DFT results

Formula; Symmetry; System; Theory; Remark; Result; experiment
SnSi5; I-4m2, tetragonal; -; PET-MAD-S 1.6 (machine-learned potential); -; energy of formation 0.09 eV/atom; -
ordered Sn0.5Si0.5O2; Pmn21, orthorhombic; -; PBEsol; -; energy of formation -2.16 eV/atom; -
WSTe; R3m, rhombohedral; biaxially strained by -0.5% in the (0001) plane; optB88-vdW; without LO-TO splitting; top optical phonon 384 cm-1; -
Li2ZnSnSe4; I-4, tetragonal; biaxially strained by +2% in the (001) plane; PBEsol; -; hole mass (harmonic mean over directions) 0.411 m_e; -
Cr2MoO9; Cmmm, orthorhombic; using the W2MoO9 cell parameters; LDA; -; net moment 0.00 μB/atom; -
BaPbO2; P4/mmm, tetragonal; -; PBEsol+D3(BJ); -; mean electron mass 0.14 m_e; -
LiErSe2; R-3m, rhombohedral; biaxially strained by -1.2% in the (0001) plane; PBE; -; net moment 0.72 μB/atom; -
Cs2TlNiF6; Fm-3m, cubic; -; LDA; -; "density of states within about 0.2 eV of the Fermi level 0.229 states/eV per atom; spin polarisation near the Fermi level 99.97 %; largest spin moment on one atom 0.914 μB"; -
FePtNi6; P4/mmm, tetragonal; -0.75% [001] uniaxial strain; SevenNet-0 (machine-learned potential); -; "energy relative to the unstrained cell 0.144 meV/atom; uniaxial stress, positive in tension -0.520 GPa"; -
Ta2O5 (tantalum pentoxide); Cmmm, orthorhombic; [010] axis strained by +2%, remaining dimensions unchanged; PBE; -; computed smallest direct gap 2.892 eV; unstrained Ta2O5 (Amm2): band gap = 4.0 eV (powder, diffuse reflectance)
VCoGe; P63/mmc, hexagonal; -; MACE-MPA-0 (machine-learned potential); without LO-TO splitting; top optical phonon 228 cm-1; -
Cd2TiSnO6; R3, rhombohedral; biaxially strained by +2% in the (0001) plane; PBEsol; -; mean electron mass 0.32 m_e; -
CrAsO4 (chromium arsenate); Cmcm, orthorhombic; -; r2SCAN; not the ground state; energy of formation -1.78 eV/atom; CrAsO4 (phase not stated): formation enthalpy = -1062.1 kJ/mol (298.15 K)
La5YO9; R3, rhombohedral; -; HSE06; -; computed band gap 5.41 eV; -
ordered Hf0.5Zr0.5O2; P-4m2, tetragonal; biaxially strained by +1.6% in the (001) plane; PBE; -; "energy relative to the unstrained cell 9.266 meV/atom; mean in-plane stress, positive in tension 8.318 GPa"; -
TiV2NbO8; Cmmm, orthorhombic; -; CHGNet 0.3.0 (machine-learned potential); -; lowest optical phonon at the zone centre (negative if imaginary) -620.5 cm⁻¹; -
SnS2 (tin disulfide); Fd-3m, cubic; biaxially strained by +0.5% in the (001) plane; PBE; -; computed smallest direct gap 1.223 eV; unstrained SnS2 (P-3m1): smallest direct gap = 2.88 eV (optical measurement)
Fe5Co3; Im-3m, cubic; -; WC; doubtful: it includes the strain energy of another functional's geometry; energy of formation -0.03 eV/atom; -
Ba3LaAs2; Immm; -; r2SCAN; -; energy of formation -1.04 eV/atom; -
litharge-type tin monoxide; -; -; LDA; -; volume 16.5 Å³/atom; volume = 17.46 Å³/atom (diffraction)
Co3Fe; P-3m1, trigonal; -; r2SCAN; -; net moment 2.02 μB/atom; -
ZrMoSi4; F222, orthorhombic; -; MACE-MPA-0 (machine-learned potential); -; volume 15.0 Å³/atom; -
LiCuIn2Te4; I-4, tetragonal; biaxially strained by +3% in the (001) plane; PBEsol; -; strain normal to the (001) plane -3.576 %; -
LaAl2ScO6; P3m1, trigonal; -; GW (G₀W₀@PBEsol); -; computed smallest direct gap 4.433 eV; -
BaGd; Pm-3m; -; LDA; -; volume 38.5 Å³/atom; -
CsCl-type LaAg; Pm-3m; -; r2SCAN; -; volume 27.8 Å³/atom; volume = 26.58 Å³/atom (diffraction)
lithium niobite (LiNbO2); -; at a pressure of 3 GPa; r2SCAN; -; "lattice constant a 2.891 Å; lattice constant c 10.34 Å; density 5.854 g/cm³; mean distance to the nearest neighbour 2.101 Å; shortest distance from Li to its first shell of neighbours 2.092 Å; longest distance from Li to its first shell of neighbours 2.092 Å"; LiNbO2 (hexagonal, P63/mmc) at ambient pressure: a = 2.906, c = 10.447 Å (X-ray powder diffraction)
monoclinic HfO2; P21/c; at 7.5 GPa; PBEsol; -; volume 10.8 Å³/atom; HfO2 (P21/c) at ambient pressure: volume = 11.53 Å³/atom (diffraction)
InCl (indium(I) chloride); -; freestanding sheet, using the InBr cell parameters; LDA; -; computed smallest direct gap 2.569 eV; -
VSn2S5Se; P3m1, trigonal; -2.4% [1-100] uniaxial strain; rev-vdW-DF2; -; mean transverse strain 0.696 %; -
GaPNSb; P3m1, trigonal; -; SevenNet-0 (machine-learned potential); "doubtful: it relaxed to a cell whose proportions differ from the given one's by over 8%; without LO-TO splitting"; top optical phonon 823 cm-1; -
NbCrN2; Pmm2, orthorhombic; +1.2% [001] uniaxial strain; PBEsol; -; "density of states within about 0.2 eV of the Fermi level 0.465 states/eV per atom; mean Fermi velocity 2.628 10⁵ m/s; energy relative to the unstrained cell 2.371 meV/atom; uniaxial stress, positive in tension 6.809 GPa"; -